Simulation summary

formula  space group  system  functional  remark  result  experiment
ScGa2AlN4  P3m1  -  r2SCAN  -  mean atomic volume 12 Å³ per atom  -
HfSnS2Te2  P3m1  Bi substituting for Sn, under -0.5% of biaxial strain in the (0001) plane, 1 in 4  rev-vdW-DF2  -  substitution energy E_sub 0.3 eV  -
PbSnTe2  C2/m  (010) surface, 11.5 Å film  r2SCAN+rVV10  doubtful: it includes the strain energy of another functional's geometry  surface formation energy 0.5 J/m²  -
ordered Si0.5Sn0.5  Amm2  (010)-oriented surface, 12.7-Å-thick slab passivated with hydrogen  LDA  -  theoretical electronic band gap 0.9 eV  -
C4 Si3 V1  P3m1  (11-20)-oriented surface, 4.7 Å thick  PBE  -  density of states within about 0.2 eV of the Fermi energy 0.305 states/eV per atom; maximum local spin moment 0.000 μB  -
hexagonal zinc telluride  P6_3mc  (11-20)-oriented surface, 8.5 Å thick  PBE  doubtful: it includes the strain energy of another functional's geometry  surface formation energy 0.2 J/m²  ZnTe (F-43m): surface energy = 0.56 J/m² ((110) face, fracture energy, fracture experiments)
potassium bismuthate (KBiO3)  R-3  -  MACE-MPA-0 (machine-learned potential)  -  formation energy from the elements -1.4 eV/atom  -
Mo1 Nb1 S6 W1  P1  -  vdW-DF  doubtful  density of states within about 0.4 eV of the Fermi energy 0.329 states/eV per atom  -
hexagonal zinc(II) selenide  -  (11-20)-oriented surface, 8.1 Å thick  PBEsol  -  ionization energy 6.0 eV  ZnSe (phase not stated): ionisation energy = 6.82 eV (photothreshold)
silver(I) iodide (AgI)  Fm-3m  -  PBEsol  -  mean atomic volume 27 Å³ per atom  AgI (P6mm): volume = 34.45 Å³/atom (diffraction)
C2 Ni6 S1 Sc1 Te1  Pm  -  PBE  -  density of states within about 0.4 eV of the Fermi energy 0.539 states/eV per atom  -
α-Ga2O3  R-3c  (0001) surface, 6.8 Å film  rSCAN  -  CBM depth below vacuum 4.1 eV  Ga2O3 (C2/m): electron affinity = 4 eV
Zr3Tl  Pm-3n  Ga substituting for Tl, 1 in 8  PBE  doubtful: it includes the strain energy of another functional's geometry  substitution energy E_sub -0.7 eV  -
Hg3 S2 Te1  C2  Br_S center, 1 of 8 replaced  LDA  doubtful: it includes the strain energy of another functional's geometry  substitution energy E_sub 0.1 eV  -
Al2 B1 N3  Cm  -  PBE  -  mass density 3.287 g/cm3; mean NN distance 1.715 Å; length of lattice vector a 10.87 Å; b 2.945 Å; cell length c 6.947 Å; β (conventional cell) 104.0 degrees  -
SnSSe  Cm  Sb substituting for Se (site 1 of 3), 1 in 9  LAK  doubtful  total spin magnetic moment of the cell 0.498 μB; maximum local spin moment 0.092 μB  -
Al3 Ta1 Ti2  Pmmm  (110)-oriented surface, 4.6 Å thick  PBEsol  -  mean NN distance 2.735 Å; slab thickness between the outermost nuclei 2.582 Å; minimum interatomic distance 2.620 Å  -
Al2 As2 In1 Sb1  Imm2  (100)-oriented surface, 6.3 Å thick  r2SCAN  -  ionization energy 5.2 eV  -
2H-elemental silver  -  (0001)-oriented surface, 12.0 Å thick  PBEsol  -  density of states within about 0.2 eV of the Fermi energy 0.298 states/eV per atom  -
Pt3 Se4 Te2  P3m1  -  rev-vdW-DF2  -  formation energy from the elements -0.4 eV/atom  -
Ge2 La1 O8 Ta1  I-4m2  -  PBE  doubtful: it includes the strain energy of another functional's geometry  formation energy from the elements -2.2 eV/atom  -
Mg2CdZnO4  Amm2  (010) surface, 16.0 Å film  PBE  -  mean NN distance 1.988 Å; slab thickness between the outermost nuclei 14.94 Å; minimum interatomic distance 1.898 Å  -
delafossite PdCoO2  R-3m  (11-20)-oriented surface, 4.3 Å thick  PBEsol  -  density of states within about 0.2 eV of the Fermi energy 0.978 states/eV per atom  -
Pt3 Ta1  Pmmn  (100)-oriented surface, 4.6 Å thick  r2SCAN  -  surface formation energy 1.9 J/m²  -